First-principles data

CdZn4Te5 (Cm, monoclinic), neutral Te vacancy (site 2 of 5), 30-atom cell; GW (G0W0@PBEsol); theoretical largest gap near E_F: 2.223 eV; theoretical ε(lowest unoccupied) − ε(highest occupied): 2.223 eV
zircon scandium orthovanadate; r2SCANh; theoretical largest gap near E_F: 3.929 eV; theoretical ε(lowest unoccupied) − ε(highest occupied): 3.929 eV; vs measured: optical gap 3.49 eV (77 K, lowest band of the luminescence excitation spectrum)